When AlAs is calculated with BLYP, the electronic permittivity is 9.47. Experiment gives AlAs (F-43m) an electronic permittivity of 8.16 (sphalerite, extrapolated to high frequency).
We ran HSE06+D3 on LiNb3O8 (space group P2_1/c, monoclinic) and found that its electronic permittivity is 4.82.
When Bi2O2Se (space group I4/mmm, tetragonal) is calculated with HSEsol, the electronic permittivity is 10.6. Experiment gives it an electronic permittivity of 13.3 (single crystal, in the basal plane, infrared reflectivity fit).
When BaNd2Ti3O10 (space group P2_1/m, monoclinic) is calculated with BLYP, the electronic permittivity is 5.24.
We ran PBE+U on GdFeO3 (space group Pnma, orthorhombic) and found that its electronic permittivity is 6.62.
When hardystonite (Ca2ZnSi2O7) is calculated with r2SCAN+D3, the electronic permittivity is 2.89.
We ran r2SCAN with independent particles and r2SCAN's gap on MgGa2S4 (space group C2/c, monoclinic) (geometry optimized with r2SCAN) and found that its electronic permittivity is 5.57.
We ran HSE on monoclinic NiWO4 and found that its electronic permittivity is 4.86.
When zinc-blende CuCl is calculated with B3LYP, the electronic permittivity is 3.59. When CuCl (F-43m) is measured, the electronic permittivity is 3.6 (γ).
We ran r²SCAN on ZnO and found that its electronic permittivity is 4.37. In experiments on it, the electronic permittivity is 3.72 (2H).
When chloropyromorphite (Pb5(PO4)3Cl) is calculated with r2SCAN0, the electronic permittivity is 3.78.
We ran B3LYP on RTA (RbTiO(AsO4)) and found that its electronic permittivity is 3.27.
When NaBa4Sb3O12 (space group Im-3m, cubic) is calculated with revPBE+D3, the electronic permittivity is 4.35.
When BaMnO3 (space group P6_3mc, hexagonal) (r2SCAN-D4 optimized structure) is calculated with HSE (remark: on the structure from r²SCAN+D4), the electronic permittivity is 4.55.
We ran PBE0 on BaTm2CuO5 (space group Pnma) and found that its electronic permittivity is 4.14.
When BaTi5O11 (space group P21/c) (on the r2SCAN+rVV10 structure) is calculated with r²SCAN, the electronic permittivity is 5.43.